PBE+D3 gives SnO2 (P-3m1) (remark: doubtful: it includes the strain energy of another functional's geometry) a ΔH_f of -1.52 eV atom⁻¹. In the lab, SnO2 (tetragonal, P42/mnm) shows a formation enthalpy of -581 kJ/mol, or -2.01 eV/atom (293 K). PBE predicts that ordered Ga1.5Al0.5O3 (R3) has a theoretical minimum direct band gap of 3.562 eV. As measured, Ga1.5Al0.5O3 (alloy, monoclinic beta, C2/m) has a band gap of 5.15 eV (film, XPS energy loss onset). PET-OMat-S (machine-learned potential) gives Ta2NbN3 (Pmc21) a polycrystalline shear modulus in the Voigt-Reuss-Hill approximation of 173.4 GPa, an aggregate Young's modulus Y (VRH) of 436.1 GPa, a Poisson's ratio from the Hill-averaged bulk and shear moduli of 0.258, a polycrystalline P-wave velocity of 6.706 km s⁻¹, a polycrystalline transverse sound velocity of 3.832 km s⁻¹ and an elastic Debye temperature θ_D of 559.3 K. PBEsol gives YHfC4 (Pmmm) a density of states N(E) averaged over approximately E_F ± 0.2 eV of 0.208 states/eV per atom. revTPSS predicts that Nb2CSi (R-3m) has a theoretical E_g of 0.00 eV. PBE+U gives Eu5Ga2B8 (P4/mbm) a lattice parameter a of 7.392 Å and a c lattice constant of 9.389 Å. RPBE predicts that BaMgF2I2 (Cm) (remark: doubtful) has a direction-averaged hole mass m_h (harmonic mean) of 1.274 m_0. GW (G0W0 from PBE) gives cubic perovskite MgZrO3 a theoretical minimum direct band gap of 1.965 eV. PBE gives GaAlPSb (R3m) (+2% biaxial strain in the (0001) plane, other dimensions held) an average nearest-neighbor distance of 2.494 Å, a minimum first-shell distance around Sb of 2.632 Å and a longest center-to-vertex distance in the Sb coordination polyhedron of 2.709 Å. revPBE+D3(BJ) predicts that InGaAl3As5 (Imm2) (remark: doubtful: it includes the strain energy of another functional's geometry) has a ΔH_f of -0.30 eV atom⁻¹. HSE06+D3(BJ) predicts that VOCl (Pmmn) ((001) plane strained biaxially by +0.75%) has a net magnetization of 0.67 μ_B/atom. RPBE predicts that CdMnTi2O6 (R-3) (R-3 site ordering, fraction of unlike pairs = 100%) has an average volume per atom of 12.0 Å³/atom. r2SCAN gives Ge3TiO8 (C2/m) a theoretical E_g of 2.23 eV. MACE-MPA-0 (machine-learned potential) gives CuInW2O8 (P2) a polycrystalline shear modulus in the Voigt-Reuss-Hill approximation of 38.44 GPa, an aggregate Young's modulus Y (VRH) of 103.6 GPa, a Poisson's ratio from the Hill-averaged bulk and shear moduli of 0.348, a polycrystalline P-wave velocity of 4.666 km s⁻¹, a polycrystalline transverse sound velocity of 2.254 km s⁻¹ and an elastic Debye temperature θ_D of 326.5 K. CHGNet 0.3.0 (machine-learned potential) predicts that fcc Fe (Fm-3m) (remark: not the ground state) has an average volume per atom of 10.7 Å³/atom. Experimentally, Fe (Fm-3m) has a volume of 11.58 Å³/atom (diffraction). PBE+D3(BJ) gives Ga2TeSe (P-6m2) (-3% biaxial strain in the (0001) plane, other dimensions held) an average nearest-neighbor distance of 2.492 Å, a minimum first-shell distance around Se of 2.492 Å and a longest center-to-vertex distance in the Se coordination polyhedron of 2.492 Å.